Calculated properties

With r2SCAN meta-GGA, we obtain for Be3PtIr3Tc (P4mm, no. 99) a reflectivity at 58.4 nm (TDDFT) of 32.1 %, a reflectivity at 30.4 nm (TDDFT) of 1.42 %, an absorption length at 58.4 nm (TDDFT) of 4.7 nm and an absorption length at 30.4 nm (TDDFT) of 16.5 nm.
Calculations on Os2KO6 (Fm-3m, no. 225) with isotropic Eliashberg theory in r2SCAN yield a superconducting critical temperature Tc (isotropic Migdal–Eliashberg, r2SCAN) of 0.0 K. In the lab, Os2KO6 (Fd-3m) shows a superconducting temperature of 9.6 K (by heat-relaxation calorimetry, on a single crystal).
With r2SCAN meta-GGA, we obtain for KN3 (P2/m) a ΔHf of -0.17 eV per atom. Measurements on KN3 (I4/mcm) find a formation enthalpy of -1.4 kJ/mol (298 K).
With r2SCAN+D4, we obtain for Ga2CdGe2Te2I2 (P-3m1, no. 164) a ΔHf of -0.42 eV per atom.